DFT results

| Formula | Symmetry | System | experimental value | Theory | Remark | Result |
|---|---|---|---|---|---|---|
| Cu6PdRh | P4/mmm | - | - | DFT (r2SCAN) | - | resistivity ρ at 300 K 7 μΩ-cm |
| K2TeBr4 | I4/mmm | - | - | hybrid DFT (HSE06) | doubtful | directionally averaged hole effective mass (harmonic mean) 4.922 m_0 |
| NiTa | P4/nmm | ε_biax = +1.5% in the (001) plane | - | PET-MAD-S 1.6 (machine-learned potential) | without LO-TO splitting | top zone-centre optical mode 230 cm-1 |
| LuO2 | P-1 | - | - | DFT (r2SCAN) | - | DOS near EF (about ±0.2 eV) 0.483 states/eV per atom |
| Zn2Pd2La4BC | I4/mmm | - | - | DFT (r2SCAN) | - | incompressibility 74 GPa |
| Zn2MgTe3 | Cmc2_1 | - | - | DFT (PBEsol) | - | static k value 10 |
| SnHgAg2Se4 | I-42m | - | SnHgAg2Se4 (Pmn21): volume = 27.13 Å³/atom (diffraction) | DFT (r2SCAN) | - | atomic volume 28 Å³/atom |
| ordered Mg0.75Cd0.25O | C2/m | - | - | HSE06+BSE | - | Eb (lowest direct exciton) 0.412 eV; RI at 589 nm (incl. excitons) 1.917 |